DFT results

orthorhombic NaLaHf₂O₆ (space group Amm2) by DFT-PBE -> formation enthalpy -3.28 eV/atom
zirconium(IV) sulfide, atomically thin sheet, +2% uniaxial strain along a shortest lattice vector by r2SCAN+rVV10 -> CBM depth below vacuum 5.22 eV
Ge5SSe2Te2 (space group Cm) by DFT-PBEsol -> a 7.106 angstrom, cell length b 3.994 angstrom, lattice parameter c 16.32 angstrom, density 5.844 g/cm3, mean NN distance 2.661 angstrom, cell angle beta (conventional cell) 97.42 °
orthorhombic SnSi₃Ge₄ (space group Amm2), +2.4% biaxial strain in the (001) plane, other dimensions held by GFN1-xTB (tight binding) -> E_strained − E_unstrained 12.90 meV per atom, average in-plane stress (tensile positive) 3.319 GPa
L10 FeNi (space group P4/mmm), at 1.5 GPa by DFT-PBEsol -> net spin moment 1.59 μB per atom [observed: Fe0.5Ni0.5 (alloy, Fm-3m) at ambient pressure: saturation moment per atom 1.56 μB (single crystal, 300 K, disordered, volume magnetization)]
HfZr3Si4O4 (space group I4mm) by MACE-MPA-0 (machine-learned potential) -> average volume per atom 13.3 Å³ per atom
orthorhombic YRe₂SiC (space group Cmcm) by DFT-PBE -> average volume per atom 15.8 Å³ per atom
Li3SbNi2O6 (space group C2/c) by DFT-PBEsol (remark: doubtful: it includes the strain energy of another functional's geometry) -> ΔE relative to the C2/m ordered structure (67% unlike pairs) 92.73 meV per atom
rhombohedral LaLuAl₂O₆ (space group R32) by DFT-PBEsol -> hole eff. mass (directional harmonic avg.) 0.931 m₀
In4Se3S (space group P-6m2) by optB88-vdW -> ΔE relative to the P3m1 ordered structure (17% unlike pairs) 0.019 meV per atom
wolframite-type scandium niobate, -2% biaxial strain in the (001) plane by DFT-PBEsol (remark: doubtful) -> hole eff. mass (directional harmonic avg.) 2.656 m₀
trigonal magnesium germanium nitride (space group P3m1), +2.25% shear strain between [1-100] and [0001] by DFT-HSE06 -> theoretical bandgap energy 1.44 eV [observed: MgGeN2 (Pna21): band gap 4.28 eV (film, optical transmittance)]